crystal & symmetry & system & experimental value & functional & remark & VBM depth below vacuum [eV] \\
\hline
Li2AgAsS4 & I-42m & (1 0 0) facet, 11.1 Å film & - & sX-LDA & - & 6.6 \\
CsHS & I4/m & (101) surface, 18.0 Å film & - & PBEsol & - & 4.4 \\
sodium copper trifluoride & Pnma & (1 0 0) facet, 11.1 Å film & - & r2SCAN & - & 6.6 \\
LuH2Br & R-3m & sheet, 1 layer & - & HSE06+D3 & - & 5.2 \\
KZnP & P63/mmc & (11-20) surface, 4.0 Å film & - & r²SCAN+rVV10 & - & 3.3 \\
HgZn2S2Se & P3m1 & (11-20) facet, 7.9 Å film & - & PBEsol & - & 5.8 \\
AlPSiS & P3m1 & sheet, 3 layers & - & PBEsol+D3(BJ) & doubtful & 6.0 \\
CuAlSe2 & R3m & (11-20) surface, 11.9 Å film & - & r2SCAN & - & 4.9 \\
AuGaSe2 & P42/m & (1 0 1) facet, 13.2 Å film & - & LDA & - & 6.1 \\
Cs2SCl4Br2 & I4/mmm & (1 0 0) facet, 11.1 Å film & - & r2SCAN & - & 6.7 \\
RbVBr3 & P63/mmc & (10-10) facet, 6.3 Å film & - & r2SCAN & - & 3.5 \\
BeZn3Se4 & R3m & (11-20) surface, 9.7 Å film & - & vdW-DF3-opt1 & - & 5.9 \\
BeCdZnTe3 & P3m1 & (11-20) facet, 4.3 Å film & - & PBEsol & - & 5.5 \\
zirconium fluoride & Ccce & 2D form, 1 layer & - & HSE06+D3 & - & 11.5 \\
titania & Pnma & (0 0 1) facet, 18.1 Å film & TiO2 (P42/mnm): ionisation energy 7.36 eV (single crystal, (001) face, photoelectron spectroscopy) & PBEsol & - & 6.7 \\
TiS3 & - & sheet & - & SCAN & - & 5.5 \\
SrScCuSeTe2 & Cmcm & (1 1 0) facet, 4.0 Å film & - & HSE06 & - & 5.3 \\
RbGeSbBr6 & P312 & (11-20) surface, 7.2 Å film & - & PBEsol+D3(BJ) & - & 5.9 \\
ordered AgCl0.5Br0.5 & Fmm2 & (0 1 0) facet, 11.8 Å film & - & PBEsol+D3(BJ) & - & 6.0 \\
wolframite-type iron(II) molybdate & P2/c & (0 0 1) facet, 9.8 Å film & - & HSE06 & doubtful: the cells may be in different spin or electronic states, so their differences needn't come from the stated change & 6.5 \\
ordered Mg0.2Cd0.8O & I-4 & (1 0 0) facet, 3.9 Å film & - & r2SCAN & - & 5.9 \\
SrMg2P2O8 & P-3 & (10-11) facet, 11.8 Å film & - & HSE12s & - & 7.9 \\
YPo & Fm-3m & (10-10) facet, 5.1 Å film & - & r2SCAN & - & 3.6 \\
Ga2BN2P & Imm2 & (100) surface, 4.8 Å film & - & HISS & - & 6.1 \\